Experiment gives Th7Rh3 (P63mc) a volume of 27.40 Å³/atom (diffraction). With rVV10, we obtain for Th7Rh3 (P63mc) a volume per atom of 28.6 Å^3/atom.

Experiment gives HgSe (F-43m) a C44 of 22 GPa (single crystal, 298 K). With OFR2, we obtain for zincblende mercury(II) selenide an elastic stiffness c33 of 60.0 GPa, an elastic stiffness c44 of 20.4 GPa and an elastic stiffness c66 of 20.4 GPa.

Experimentally, MnTiO3 (R-3) has an ordered moment of 4.55 μB (powder, for Mn, 4.2 K, neutron diffraction). Calculations on pyrophanite (manganese metatitanate) with MS2 yield a spin magnetic moment of Mn of 4.00 μB.

With r2SCAN+D3, we obtain for C15 TaV2 a spin magnetic moment of Ta of 0.00 μB and a spin magnetic moment of V of 0.00 μB.

With LDA, we obtain for SmPd2Al3 (P6/mmm) a sound velocity, longitudinal of 5.54 km/s, a transverse sound speed cT of 3.08 km/s and a ΘD of 396 K.

Measurements on IrSe2 (Pnma) find a = 20.94, b = 3.74, c = 5.93 Å (diffraction, on the paper's own axes). Calculations on iridium(IV) selenide (Pnma) with r2SCAN-L yield a cell length a of 21.300 Å, a b-axis length of 3.781 Å and a length of lattice vector c of 6.019 Å.

Calculations on NaOsO3 (Pnma) with BLYP yield an aggregate shear modulus of 85.9 GPa, a polycrystalline Young's modulus E of 215 GPa, a Poisson coefficient ν in the isotropic approximation of 0.252, an elastic stiffness c11 of 253 GPa, an elastic stiffness c12 of 69.5 GPa and an elastic stiffness c13 of 123 GPa.

In experiments on YAl2 (Fd-3m), the formation enthalpy is -151 kJ/mol, or -0.523 eV/atom (298 K). Calculations on yttrium dialuminide (Fd-3m) with vdW-DF2 yield an E_form of -0.53 eV/atom.

In the lab, RuSb2 (Pnnm) shows a band gap of 0.29 eV (orthorhombic marcasite-type, single crystal, electrical resistivity). Calculations on marcasite-type RuSb2 (Pnnm) (on the r2SCAN structure) with DD-r2SCANH (remark: without spin–orbit coupling, which may invert its bands) yield a computed E_gap of 0.34 eV.

When SmRh2 (Fd-3m) is measured, the saturation moment per atom is 0.177 μB (cubic Laves). With BEEF-vdW, we obtain for cubic Laves phase SmRh2 (remark: 4f moments left out) a net magnetic moment μ of 0.00 Bohr magnetons per atom.

As measured, Cu (Fm-3m) has a = 3.6 Å (fcc, 293 K). Calculations on Cu (Fm-3m) with B3LYP yield a cell length a of 3.689 Å.

In the lab, NaSbS2 (alloy, Fm-3m) shows a smallest direct gap of 2.0 eV (film, optical absorption). With DD-RSH-CAM with spin-orbit coupling, we obtain for monoclinic NaSbS2 (C2/c) (on the r2SCAN structure) a computed direct gap Eg^dir of 1.77 eV.

Calculations on VCo3 (P6_3/mmc) with OFR2 yield a net magnetic moment μ of 0.00 Bohr magnetons per atom.

Calculations on Ga2Sn2S5 (Pna2_1) (structure from r2SCAN relaxation) with G0W0@r2SCAN, plus r2SCAN's shift by spin-orbit coupling yield a computed direct gap Eg^dir of 2.67 eV.

Calculations on BaSn5 (P6/mmm) with r2SCANh yield an E_form of -0.26 eV/atom.

In the lab, Si3N4 (Fd-3m) shows a formation enthalpy of -776 kJ/mol (powder, oxide melt drop solution calorimetry). With r2SCAN, we obtain for cubic trisilicon tetranitride an E_form of -1.12 eV/atom.

With r2SCAN+D4, we obtain for cobalt titanium trioxide (R-3) (remark: in its own antiferromagnetic order) a net magnetic moment μ of 0.00 Bohr magnetons per atom.

Calculations on BaLa2ZnO5 (I4/mcm) with HSE06 yield an electronic contribution to the dielectric constant of 4.16.

Calculations on YbAgGe (P-62m) with PBE yield a B0 of 67 GPa.

With revTPSS, we obtain for XA-type Fe2CoSi a volume per atom of 10.6 Å^3/atom.

In the lab, V3Ir (Pm-3n) shows a Debye temperature of 445 K (A15). With PBE+D3, we obtain for A15 V3Ir (Pm-3n) a sound velocity, longitudinal of 6.35 km/s, a transverse sound speed cT of 3.51 km/s and a ΘD of 491 K.

Measurements on AgCl (Fm-3m) find a longitudinal speed of sound of 3.132 km/s (rock salt, 293 K, Hill average of single-crystal constants, ultrasonic pulse), a transverse speed of sound of 1.194 km/s (rock salt, 295 K, Hill average of single-crystal elastic constants, ultrasonic pulse) and a Debye temperature of 180 K (calorimetric, Debye fit near T = 0.3 theta). Calculations on rock-salt AgCl (Fm-3m) with optB88-vdW yield a sound velocity, longitudinal of 3.29 km/s, a transverse sound speed cT of 1.22 km/s and a ΘD of 145 K.

In experiments on ZrB2 (P6/mmm), the formation enthalpy is -76.7 kcal/mol (298 K). Calculations on AlB2-type ZrB2 (P6/mmm) with PBEsol yield an E_form of -1.08 eV/atom.

Calculations on tetrapotassium hexaniobate (Pna2_1) with r2SCAN (remark: without LO-TO splitting) yield a maximum zone-center phonon frequency (no LO-TO splitting) of 918 cm-1.